Within PBEsol, KAg2PS4 in I-42m (at 6 GPa) is found to have a hole eff. mass (directional harmonic avg.) of 0.371 m_0.
tetragonal Ti₃CaSr₂O₉ in P4/mmm (under 1.5 GPa pressure) was studied in LAK (remark: doubtful), where its hole eff. mass (directional harmonic avg.) equals 1.162 m_0.
Experimentally, OsS2 (Pa-3) has a volume of 14.79 Å³/atom (diffraction). pyrite-type OsS₂ was studied in PBEsol, where its average volume per atom equals 14.7 Å³ per atom.
When unstrained MgAl2S4 (Pnma) is measured, the volume is 19.10 Å³/atom (diffraction). Within MACE-MPA-0 (machine-learned potential), MgAl2S4 in Fd-3m (+0.5% biaxial strain in the (001) plane) is found to have an average volume per atom of 19.2 Å³ per atom.
Within PBEsol, rhombohedral HfSiC₂ in R3m (+2% biaxial strain parallel to (0001)) is found to have an a of 3.347 angstrom, a unit-cell parameter c of 16.50 angstrom, a D_calc of 7.176 g/cm3, a mean nearest-neighbour distance of 1.975 angstrom, a shortest Hf–neighbor distance in the first coordination shell of 2.108 angstrom and a maximum first-shell bond length around hafnium of 2.196 angstrom.
TiCoAgAl in P4mm (-1.2% biaxial strain in the (001) plane) was studied in WC (remark: doubtful), where its mean magnitude of the group velocity on the Fermi surface equals 2.430 10⁵ m/s.
Within PBE, rhombohedral In₇P₅As₂ in R3m (under biaxial strain of +1.5% in the (0001) plane, other dimensions fixed) is found to have a computed E_gap of 0.00 eV.
trigonal W₃CsCl₉ in P3̄ (+0.8% biaxial strain parallel to (0001)) was studied in PBEsol, where its average volume per atom equals 26.4 Å³ per atom.